WSSe, bismuth-on-selenium substitution in a sheet, Bi doping level: 8.33% by PBEsol (remark: doubtful) -> work function 4.77 eV
GaIn2PAs2 (I-4m2), (100) surface, 4.2 Å film by PBE -> mean distance to the nearest neighbour 2.490 Å, distance between the film's outermost nuclei 3.415 Å, shortest distance between two atoms 2.435 Å
NbRu2Al (Fm-3m), (110) surface, 8.6 Å film by LDA -> calculated band gap 0.00 eV
3R-moly disulfide (R3m, No. 160), atomically thin sheet, number of layers: 1 by r²SCAN+D3(BJ) -> mean distance to the nearest neighbour 2.402 Å, height between the outermost atoms 3.110 Å, lattice constant a 3.171 Å
YScInN3, (010) film, about 7 Å thick (on the ordered crystal's own axes), with Al for the outermost Y by HSE06 -> ionization energy 5.27 eV
lead monosulfide (PbS) (I4/mmm, No. 139), neutral sulfur-site vacancy, Pb-rich chemical potentials, 32 atoms per supercell, biaxial ε$_{∥}$ = +2.25% in (001) by PET-OMat-S (machine-learned potential) -> formation energy 1.17 eV
GaNaSiGeO$_{6}$ (C2, No. 5) by MACE-MPA-0 (machine-learned potential) -> shear modulus (Hill average) 53.65 GPa, Young's modulus (Hill average) 136.8 GPa, highest zone-centre vibration of the computed cell 954.6 cm⁻¹, energy of mixing from NaGaSi2O6 and NaGaGe2O6 in the C2/c structure 2.888 meV/atom, Poisson's ratio (Hill average) 0.275, longitudinal speed of sound in a polycrystal 6.424 km/s
Hf2TiN3 (I4/mmm) by PBEsol -> lattice constant a 3.122 Å, lattice constant c 13.27 Å
Hf2ZrTa3N6 (P3m1) by PBEsol -> elastic constant C33 584.6 GPa, elastic constant C44 145.3 GPa, Poisson's ratio (Hill average) 0.264
Pb$_{5}$S$_{4}$Te(100) (C2/m, No. 12), t$_{film}$ = 12.4 Å by PBE -> electron affinity 3.76 eV
SrCu2Ga (R-3m), (11-20) surface, 4.2 Å film by PBEsol -> work function 3.31 eV
Si$_{3}$CGe$_{2}$(100) (I$\bar{4}$m2, No. 119), H-capped slab of thickness 3.7 Å by PET-MAD-S 1.6 (machine-learned potential) -> surface energy relative to the bulk and H2 molecules -0.006 J/m²
SnGe (F-43m), (110) surface, 11.0 Å film, hydrogen-capped by optB88-vdW -> calculated smallest direct gap 0.328 eV
tricobalt tetraselenide (Co$_{3}$Se$_{4}$) (C2/m, No. 12), (001) slab, t$_{film}$ = 15.8 Å by PBEsol -> mean distance to the nearest neighbour 2.299 Å, distance between the film's outermost nuclei 15.13 Å, shortest distance between two atoms 2.218 Å
Si$_{2}$GeC (P$\bar{4}$m2, No. 115) by PBE -> density of states within about 0.4 eV of the Fermi level 0.169 states/eV per atom
Ge$_{3}$Si (P3m1, No. 156), arsenic-on-silicon substitution, on 1 of 9 sublattice sites by GFN1-xTB (tight binding) -> calculated gap between filled and empty levels 0.000 eV
CdAu$_{2}$Ca (Fm$\bar{3}$m, No. 225), zinc-on-gold substitution, on 1 of 16 sublattice sites by r2SCAN -> lattice constant a 6.966 Å, mean distance from the doped site to its 8 nearest neighbours 3.036 Å, change in volume per atom -0.069 %
Al2InN3 (P-3m1), (10-10) surface, 13.1 Å film by PET-OMat-S (machine-learned potential) -> surface energy 2.59 J/m²
karrooite (magnesium dititanate), (001) slab, t$_{film}$ = 15.0 Å by LDA+U -> electron affinity 3.62 eV
pyrargyrite silver orthothioantimonite, neutral sulfur-site vacancy, calculated in a cell of 28 atoms by PBE -> calculated widest gap near the Fermi level 0.908 eV, calculated gap between filled and empty levels 0.908 eV; vs experiment: undoped Ag3SbS3 (R3c): band gap 1.91 eV (single crystal, 300 K, optical absorption edge)
Cu$_{4}$Co (C2/m, No. 12), nickel-on-copper substitution (next to 2 Co and 10 Cu), Ni doping level: 12.5% by WC -> density of states within about 0.4 eV of the Fermi level 0.790 states/eV per atom, spin polarisation near the Fermi level -52.42 %, net spin moment of the cell 3.161 μB, largest spin moment on one atom 1.469 μB
Fe2PtPd (Pmmm) by LDA (remark: doubtful: it includes the strain energy of another functional's geometry) -> formation energy -0.06 eV per atom
indium(II) telluride (InTe) (R3m, No. 160), atomically thin sheet, number of layers: 1 by PBE+D3 (remark: doubtful) -> cleavage energy 0.26 J/m²
diiron arsenide (Fe$_{2}$As) (P4/nmm, No. 129), nickel-on-iron substitution (12-fold site), on 1 of 16 sublattice sites by SevenNet-0 (machine-learned potential) -> substitution energy -0.12 eV